{"formula": "CdZn3O4", "sg": "P3m1", "case": "(11-20) surface, 8.2 Å film", "xc": "HSEsol", "theoretical E_g^dir [eV]": 2.406, "measured": "CdZn3O4 (alloy, P63mc): band gap = 2.46 eV (film, near-band-edge luminescence)"}
{"formula": "anatase-type ZrO2", "sg": "I41/amd", "xc": "HSE06@PBE", "theoretical E_g^dir [eV]": 6.127, "measured": "ZrO2 (monoclinic, P21/c): smallest direct gap = 5.3 eV (electron energy loss spectroscopy)"}
{"formula": "Hf₂Zr₂S₅Se₃", "sg": "Cm", "case": "2D sheet, 1L nanosheet", "xc": "r2SCAN", "theoretical E_g^dir [eV]": 1.012}
{"formula": "K₂Zn₆O₇", "sg": "P4₂/mnm", "xc": "TPSS", "theoretical E_g^dir [eV]": 0.924}
{"formula": "Nb₂HfO₆(001)", "sg": "P4₂/mnm", "case": "17.9 Å thick film", "xc": "PBEsol", "remark": "doubtful: the cells may differ in a second way, such as a distortion that only some of them made, so their differences needn't come from the stated change", "theoretical E_g^dir [eV]": 0.442}
{"formula": "Na₃PS₄(001)", "sg": "I4̄3m", "case": "6.9 Å thick film", "xc": "PBE+D3", "theoretical E_g^dir [eV]": 2.623, "measured": "bulk Na3PS4 (P-421c): band gap = 4.05 eV (powder, UV-vis diffuse reflectance)"}
{"formula": "Li₂MgZrO₄(100)", "sg": "I4̄m2", "case": "8.4 Å thick film", "xc": "r2SCAN+D3(BJ)-ATM", "theoretical E_g^dir [eV]": 4.349}
{"formula": "GeSiO4", "sg": "P-421m", "case": "(100) surface, 6.5 Å film", "xc": "PBE", "theoretical E_g^dir [eV]": 2.961}